bismuth tantalum selenide BiTaSe4 (Cm, monoclinic) by PBE+D3(BJ) → lattice constant a 12.45 Å, lattice constant b 3.624 Å, lattice constant c 6.784 Å, density 7.786 g/cm³, mean distance to the nearest neighbour 2.627 Å, β of the conventional cell 100.5 °
Sb2Te3 (Pnma, orthorhombic) by MACE-MPA-0+D3(BJ) (machine-learned potential) → volume 32.4 Å³/atom; vs measured: Sb2Te3 (R-3m): volume 31.24 Å³/atom (diffraction)
In5N2P3 (Imm2, orthorhombic), (100) surface, 5.8-Å-thick slab by GGA-PBEsol → ionization energy 5.05 eV
barium iridium oxide Ba2IrO4 (I4/mmm, tetragonal), N substitutional on O (N(O)) (next to 1 Ir), 1/20 substitution by SevenNet-0 (machine-learned potential) → substitution energy 3.79 eV
iron palladium silicide FePdSi2 (P21, monoclinic), (001) surface, 14.0-Å-thick slab by RPBE (remark: doubtful) → theoretical band gap 0.00 eV
delta-WN (P-6m2), Ta substituting for W, 1 in 18 by LAK → density of states within about 0.4 eV of the Fermi level 0.501 states/eV per atom
hexagonal ZnS by HSE06@PBE → theoretical band gap 3.48 eV; vs measured: band gap 3.91 eV (2H, 2 K, gap at Gamma)
CsCl-type CsH (Pm-3m), (110) surface, 10.9 Å film by GGA-PBE → surface energy 0.15 J/m2
2H-MoTe2 (P63/mmc, hexagonal), Fe substitutional on Mo (Fe(Mo)), +2% biaxial strain in the (0001) plane, 1/8 doping by vdW-DF-cx → net spin moment of the cell 2 μB, largest spin moment on one atom 1.917 μB
SnPtS2Se2 (P3m1), neutral Se vacancy (next to 3 Sn), 24-atom cell by r²SCAN+D3(BJ) → mean outward shift of the defect site's first shell of neighbours -0.134 Å, largest shift of a host atom 1.256 Å
magnesium beryllium oxide MgBeO2 (P3m1, trigonal), (11-20) surface, 10.5-Å-thick slab by HSE06@PBE → theoretical band gap 5.03 eV
ordered Ga0.75Al0.25As (Pmm2, orthorhombic), neutral As vacancy (V(As)) (next to 4 Ga), calculated in a cell of 32 atoms by GGA-PBEsol (remark: doubtful) → net spin moment of the cell 0.317 μB, largest spin moment on one atom 0.018 μB
Hg2ZnSTe2 (Imm2, orthorhombic), (010) surface, 8.8-Å-thick slab by RPBE (remark: doubtful: it includes the strain energy of another functional's geometry) → surface energy 0.01 J/m2
ordered Hf0.8Ti0.2N (I4/mmm, tetragonal), (110) surface, 8.9-Å-thick slab by GGA-PBEsol → mean distance to the nearest neighbour 2.130 Å, distance between the film's outermost nuclei 6.827 Å, shortest distance between two atoms 2.018 Å
ordered Sn0.5Ge0.25Si0.25 (R3m, rhombohedral), (11-20) surface, slab thickness 8.7 Å, H-passivated by GGA-PBE → electron affinity 3.73 eV
gallium nitride GaN, (110) film, ca. 8 Å thick by HSE06@PBE → electron affinity 4.05 eV
α-PtO2 (P63mc, hexagonal), sheet, N = 5 layers by PBE0@PBE → theoretical band gap 3.60 eV; vs measured: PtO2 (P-3m1): band gap 1.8 eV (nanostructure, quoted from Jin et al.)
VCrAs2 (Pmc21), (010) surface, 18.5 Å film by LDA → work function 3.65 eV
romarchite (SnO), sheet, N = 3 layers by PBE+D3(BJ) → theoretical smallest direct gap 1.912 eV; vs measured: bulk SnO (P4/nmm): smallest direct gap 2.5 eV
Pd (Fd-3m, cubic), (001) surface, 6.6-Å-thick slab by r²SCAN → work function 4.89 eV; vs measured: Pd (Fm-3m): work function 4.98 eV
monoclinic GaAlO3, (100) surface, 11.8-Å-thick slab by HSE06@PBE → ionization energy 8.51 eV
marcasite-type NiSb2, Bi substitutional on Sb (Bi(Sb)), 1/16 substitution by MS2 (remark: doubtful: it includes the strain energy of another functional's geometry) → substitution energy 0.40 eV
rock-salt MgS (Fm-3m), (001) surface, 12.9 Å film by r²SCAN → electron affinity 2.33 eV
NaBiSSe (R3m), (11-20) surface, 6.1 Å film by GGA-PBEsol → mean distance to the nearest neighbour 2.691 Å, distance between the film's outermost nuclei 4.152 Å, shortest distance between two atoms 2.479 Å